Simulation summary

[r2SCAN] V5Pd in Cmmm, #65, pressure: 1.5 GPa: average volume per atom = 13 Å³ per atom
[PET-OMat-S (machine-learned potential)] Ag2FeSnS4 in Fmm2, #42: average volume per atom = 23 Å³ per atom [observed: Ag2FeSnS4 (I-42m): volume 22.57 Å³/atom (diffraction)]
[LDA] Al3Ga in Pm-3m, #221: average volume per atom = 16 Å³ per atom
[r2SCAN] CsCl-type YZn: average volume per atom = 23 Å³ per atom [observed: volume 22.90 Å³/atom (diffraction)]
[vdW-DF3-opt2] BeHgS2 in P-4m2, #115: average volume per atom = 19 Å³ per atom
[r2SCAN] GaAlO3 in R-3, #148: average volume per atom = 9 Å³ per atom
[PET-OMat-S (machine-learned potential)] ZnCd4SSe4 in Imm2, #44: average volume per atom = 28 Å³ per atom
[PBEsol] RuCu3 in P-6m2: average volume per atom = 12 Å³ per atom
[PBEsol] Sr2CaZn3 in P4/mmm, #123: average volume per atom = 26 Å³ per atom
[r2SCAN] Sc2InAlN4 in P3m1, #156, pressure: 8 GPa: average volume per atom = 12 Å³ per atom
[PBE0] Ga3AlO6 in R-3: average volume per atom = 10 Å³ per atom
[HISS] RhBiS in P2_13, #198: average volume per atom = 19 Å³ per atom
[optB88-vdW] Ti2RhAl5 in Cmmm: average volume per atom = 15 Å³ per atom
[PBEsol] Na2NiO2 in R-3m, #166: average volume per atom = 14 Å³ per atom [observed: Na2NiO2 (Cmc21): volume 11.84 Å³/atom (diffraction)]
[PET-MAD-S 1.6 (machine-learned potential)] CsSrH2F in P4/mmm, at 1 GPa: average volume per atom = 22 Å³ per atom
[rev-vdW-DF2] CdHgS2 in P3m1: average volume per atom = 26 Å³ per atom
[r2SCAN+rVV10] Ti2Te3 in R-3m, #166: average volume per atom = 26 Å³ per atom
[rSCAN] LiAgS in Cmme, #67: average volume per atom = 19 Å³ per atom
[PBEsol] RbCdCl3 in P63/mmc, -0.75% biaxial strain in the (10-10) plane: average volume per atom = 28 Å³ per atom [observed: unstrained RbCdCl3 (Pnma): volume 26.90 Å³/atom (diffraction)]
[PET-MAD-S 1.6 (machine-learned potential)] KRhTe2 in R-3m: average volume per atom = 28 Å³ per atom
[SG4] Sc2HfTe4 in Cmmm, #65: average volume per atom = 26 Å³ per atom
[HSE06] Li2BaSe2 in I4/mmm, #139: average volume per atom = 23 Å³ per atom
[r2SCAN+D3(BJ)] ZrNbGe2Sb2 in P4mm, #99, -3% (001) biaxial strain: average volume per atom = 19 Å³ per atom
[SG4] MgYPdCu in F-43m: average volume per atom = 18 Å³ per atom
[PBEsol] L10 iron platinum in P4/mmm, #123, pressure: 12 GPa: average volume per atom = 13 Å³ per atom [observed: FePt (P4/mmm) at ambient pressure: volume 13.80 Å³/atom (diffraction)]
[r2SCAN+D3(BJ)] bismuth selenobromide (BiSeBr) in P6_3mc, #186, +1.5% (0001) biaxial strain: average volume per atom = 32 Å³ per atom
[r2SCAN+rVV10] SnSe2 in R-3m, at 6 GPa: average volume per atom = 23 Å³ per atom [observed: SnSe2 (P-3m1) at ambient pressure: volume 25.73 Å³/atom (diffraction)]
[PBEsol+D3(BJ)] GaPSe4 in P-42c, #112, pressure: 1.5 GPa: average volume per atom = 24 Å³ per atom
[PBEsol] RbSnP in R3m, #160: average volume per atom = 30 Å³ per atom
[SevenNet-l3i5 (machine-learned potential)] PdAu4Sn in C2/m, #12: average volume per atom = 18 Å³ per atom
[PBEsol] zirconium(IV) nitride (Zr3N4) in R-3m, #166, +1.6% (0001) biaxial strain: average volume per atom = 12 Å³ per atom [observed: unstrained Zr3N4 (I-43d): volume 10.94 Å³/atom (diffraction)]
[vdW-DF3-opt1] InGaSTe in P3m1: average volume per atom = 28 Å³ per atom